Computed values

Compound, Symmetry, Case, Theory, ΔHf [eV atom⁻¹], experiment
tetragonal NbBe8Sn7As16, "I-4, #82", -, r2SCANh, -0.23, -
monoclinic Cd3ClF5, "P2/m, #10", -, r2SCAN+rVV10, -2.29, -
Zr2PbC MAX phase, -, -, r2SCAN, -0.79, -
orthorhombic PtAl16Ti7O40, "Fmm2, #42", -, r2SCAN, -3.15, -
orthorhombic Pd4SnSb, "Pnma, #62", -, r2SCAN, -0.47, -
trigonal Sr2CuIn3, "P3m1, #156", -, r2SCAN+rVV10, -0.39, -
orthorhombic Sc3Ni2Si3, "Cmcm, #63", -, r2SCAN, -0.90, -
tetragonal YAu2, "I4/mmm, #139", -, r2SCAN+rVV10, -0.91, formation enthalpy -253.8 kJ/mol (high-temperature direct synthesis calorimetry)
CuAlTe2, I-42d, -, HSE06+D3, -0.41, -
monoclinic ordered Pb2Hf0.125Ti0.875O4, "Cm, #8", treated as non-magnetic, r2SCANh, -2.07, -
triclinic Ba24VMo7O48, "P1, #1", -, r2SCAN, -2.81, -
rhombohedral K2Ta4O11, "R-3c, #167", -, r2SCAN, -3.02, -
orthorhombic TbSeBr, "Pmmn, #59", -, r2SCAN+rVV10, -2.17, -
cubic MgNi3O4, "Pm-3m, #221", -, r2SCAN+U, -1.70, -
triclinic MgZr6N, "P-1, #2", -, r2SCAN, -0.43, -
tetragonal BaRh2Ge2, "I4/mmm, #139", -, r2SCAN, -0.82, -
ZnZrNb2O8, P2, -, r2SCAN+rVV10, -2.95, -
Pd3Ge2, Cmcm, -, r2SCAN, -0.44, -
Ni5InAl2, Cmmm, -, r2SCAN, -0.35, -
Ta18AgGe11, C2, -, r2SCAN, -0.28, -
Ga8AlGe3Br32, C2/m, -, rev-vdW-DF2, -0.73, -
rhombohedral HgIn4P4S, "R3m, #160", -, HSE06, -0.33, -
rhombohedral Zn3BeS4, "R3m, #160", -, HSE06, -0.98, -
C-type dysprosium sesquioxide, -, treated as non-magnetic, r2SCAN+U, -4.00, Dy2O3 (Ia-3): formation enthalpy -1863.1 kJ/mol (298 K)
defect chalcopyrite cadmium gallium sulfide, "I-4, #82", -, HSE06, -0.82, -
Co2Al2Si, P-3m1, -, r2SCAN, -0.45, -
tetragonal HgCd2, "I4/mmm, #139", -, r2SCAN, 0.00, -
triclinic AgAsO3, "P-1, #2", -, r2SCAN+rVV10, -0.96, -
Ca9Sn3O2, P-3m1, -, r2SCAN+rVV10, -1.47, -
tetragonal MgGa2SnN4, "I-42m, #121", -, r2SCAN+rVV10, -0.59, -
orthorhombic Nb3VO8, "Cmmm, #65", -, r2SCAN+U, -2.87, -
TbFeSi, P4/nmm, -, r2SCAN+rVV10, -0.57, -